Simulation summary

compound & symmetry & system & method & remark & result & lab value \\
\hline
Ti$_{4}$LaBa$_{2}$NaO$_{12}$ & #123 & - & SevenNet-0 (machine-learned potential) & - & lowest optical phonon frequency at Γ (imaginary shown as negative) -171.2 cm-1 & - \\
aluminum orthotantalate (AlTaO$_{4}$) & #119 & - & DFT (LDA) & - & theoretical lowest direct bandgap 2.432 eV & - \\
rocksalt magnesium monosulfide & - & +2.25% (111) biaxial strain & HSE06@PBE & - & theoretical lowest direct bandgap 4.464 eV & - \\
PtZrAs$_{2}$Cl$_{2}$ & #10 & pressurized to 4.5 GPa & r2SCAN+D3(BJ) & - & lattice constant a 5.942 Å; b 3.725 Å; cell length c 6.300 Å; mass density 6.979 g/cm³; mean nearest-neighbour distance 2.464 Å; shortest Cl–X distance (X in the first shell) 2.479 Å & - \\
pyrite-type magnesium ditelluride & - & biaxially strained by +1.5% in the (111) plane, cell otherwise fixed & HSE06@PBE & - & theoretical E$_{gap}$ 1.84 eV & - \\
TiCdNSb & #156 & - & DFT-PBE & - & electron effective mass m* 0.46 m_0 & - \\
Pd$_{2}$CaAs$_{2}$ & #139 & +1% (001) biaxial strain & DFT-PBEsol & - & volume per atom 18.7 Å^3/atom & - \\
Pb$_{3}$Na & #123 & -2.25% (110) biaxial strain & DFT-r2SCAN & - & volume per atom 28.8 Å^3/atom & unstrained Pb3Na (Pm-3m): volume = 28.93 Å³/atom (diffraction) \\
EuO & Fm-3m & +1% uniaxial strain along [111], other dimensions held & PBE+U & - & total magnetic moment per atom 3.50 μ_B/atom & unstrained EuO (rock-salt, Fm-3m): saturation moment per atom = 3.4 μB \\
AuLiS$_{2}$ & #58 & - & MACE-MPA-0 (machine-learned potential) & - & lowest optical phonon frequency at Γ (imaginary shown as negative) -50.99 cm-1 & - \\
HgPbI$_{4}$ & #166 & - & r2SCAN+rVV10 & doubtful: the cell is unstable against strain in DFT & single-crystal elastic constant C11 13.63 GPa; single-crystal elastic constant C12 33.05 GPa; single-crystal elastic constant C13 9.41 GPa; single-crystal elastic constant C33 21.49 GPa; single-crystal elastic constant C44 -0.59 GPa & - \\
niobium tetratelluride (NbTe$_{4}$) & #124 & - & DFT-PBE & - & incompressibility 33 GPa & - \\